* SnSi6C7 (space group I-4m2): r2SCAN (remark: doubtful) electron band mass 0.36 m0
* InGa3As3Sb (space group Pm): PBEsol Voigt–Reuss–Hill shear modulus 31.97 GPa, isotropic Young's modulus in the Voigt–Reuss–Hill (VRH) scheme 81.24 GPa, ν_VRH 0.271, HV (empirical estimate) 4.828 GPa, aggregate compressional wave velocity VP 4.318 km/s, transverse sound velocity vt of the polycrystalline aggregate 2.421 km/s
* InAl2N3 (space group P3m1), +3% uniaxial strain along [0001], other dimensions held: GLLB-SC theoretical E_gap 1.98 eV
* SnGe2N4 (space group Imma): PET-OMat-S (machine-learned potential) formation energy 0.13 eV atom⁻¹
* Tl2AlGaS4 (space group I-42m): HSE03 theoretical E_gap 0.00 eV
* Hf5ZrAuSn (space group Pmm2): PET-OMat-S (machine-learned potential) formation energy -0.29 eV atom⁻¹
* CaMnF6 (space group R-3), +1.5% biaxial (0001) strain at constant perpendicular cell length: HISS (remark: without LO-TO splitting) highest phonon wavenumber at q = 0 (without LO–TO splitting) 679 cm⁻¹
* Ag4Zn2Si2Se3S5 (space group P1): r2SCAN0 theoretical E_gap 3.56 eV
* Rh5Al (space group P4/mmm): r2SCAN formation energy -0.31 eV atom⁻¹
* PbS2 (space group I4/mcm), +2.4% uniaxial strain along [100]: HSE06 volume 23.9 Å³ per atom
* Ir3PtSn8 (space group Pm-3m): HSE06 Γ-point frequency of the computational cell's topmost phonon branch 182.3 cm⁻¹
* ZnCdO2 (space group P4/mmm), uniaxial strain ∥ [001]: +3.6%, transverse dimensions constant: MACE-MPA-0 (machine-learned potential) (remark: without LO-TO splitting) highest phonon wavenumber at q = 0 (without LO–TO splitting) 387 cm⁻¹
* TiSi4C5 (space group I-4), under biaxial strain of +3.6% in the (001) plane: PBEsol (remark: without LO-TO splitting) highest phonon wavenumber at q = 0 (without LO–TO splitting) 772 cm⁻¹
* Sr3Ti2ZrO9 (space group P-3m1), +2.4% biaxial strain in the (0001) plane: rigid-ion Morse (force field) energy relative to the unstrained structure 14.85 meV per atom, average in-plane stress (tensile positive) 7.487 GPa
* WFe4 (space group I4/mmm): HISS (remark: doubtful: it relaxed to a cell whose proportions differ from the given one's by over 8%) net spin moment 2.17 μB per atom
* Ba2Cu3S5 (space group Cmmm), +3% biaxial strain in the (001) plane, other dimensions held: HSE06 near-Fermi-level density of states (DOS, window half-width ≈ 0.2 eV) 0.222 states/eV per atom, energy relative to the unstrained structure 19.24 meV per atom, average in-plane stress (tensile positive) 3.897 GPa
* Mg2PbSiAs4 (space group I-4): PBEsol volume 26.1 Å³ per atom
* Sr2YAgF8 (space group I4/mmm): DD-RSH-CAM theoretical E_gap 9.13 eV
* A15 Mo3Ge: vdW-DF-cx near-Fermi-level density of states (DOS, window half-width ≈ 0.4 eV) 0.483 states/eV per atom
* Be2HgZnSe4 (space group P3m1): r2SCAN theoretical minimum direct band gap 0.960 eV
* TiPd2 (space group I4/mmm), -3% uniaxial strain along [001]: SOGGA11 (remark: without LO-TO splitting) highest phonon wavenumber at q = 0 (without LO–TO splitting) 203 cm⁻¹
* InGaAl2N4 (space group R3m), under biaxial strain of -2.4% in the (0001) plane: PET-OMAD-S (machine-learned potential) volume 11.5 Å³ per atom
* YAl2Ge2 (space group P-3m1): LDA near-Fermi-level density of states (DOS, window half-width ≈ 0.2 eV) 0.324 states/eV per atom
* YHfN2 (space group R-3m): r2SCAN formation energy -1.99 eV atom⁻¹
* NaAlSe2 (space group I-42d): PBEsol single-crystal elastic constant C44 17.03 GPa
* TiAlC2 (space group P-6m2): PBEsol+SOC theoretical E_gap 0.00 eV
* Al2SiTe (space group I-42d), [001]–[100] shear strain: +0.75%: PET-OMat-S (machine-learned potential) energy relative to the unstrained structure 0.137 meV per atom, shear stress 0.242 GPa
* CaTe (space group P63/mmc), at 1.5 GPa, starting from the wurtzite structure: HISS theoretical E_gap 3.01 eV [experiment: CaTe (Fm-3m) at ambient pressure: optical gap 4.1 eV]
* KAgO2 (space group Cmcm): PBEsol mean high-frequency relative permittivity 4.006, n_avg (long-wavelength limit, mean over directions) 2.002
* HfV2PtS8 (space group C2/m), lattice fixed to that of HfSn2PtS8: LDA near-Fermi-level density of states (DOS, window half-width ≈ 0.4 eV) 0.605 states/eV per atom, spin polarisation of the electronic states near the Fermi level 65.47 %, maximum local spin moment 1.178 μ_B
* α-PbBiVO5, pressure: 2.5 GPa: PBEsol (remark: without LO-TO splitting) highest phonon wavenumber at q = 0 (without LO–TO splitting) 855 cm⁻¹
* MgIn3 (space group Fmmm): r2SCAN volume 24.3 Å³ per atom